First-principles data

Ba<sub>4</sub>SrSn<sub>3</sub>O<sub>12</sub> (Im-3m), neutral O-site vacancy (V<sub>O</sub>) (next to 1 Sn), 40-atom simulation cell, with respect to the elemental phases by vdW-DF-C09 (remark: doubtful: it includes the strain energy of another functional's geometry) → formation energy 0.25 eV
β-TeO<sub>3</sub>, Ta substitutional on Te (Ta<sub>Te</sub>), dopant: Ta, 6.25% by HSE06 → calculated widest gap near the Fermi level 2.867 eV, calculated gap between filled and empty levels 0.000 eV; vs experimental value: undoped TeO3 (VF3-type rhombohedral (phase I, beta-TeO3), R-3c): band gap 3.25 eV (powder)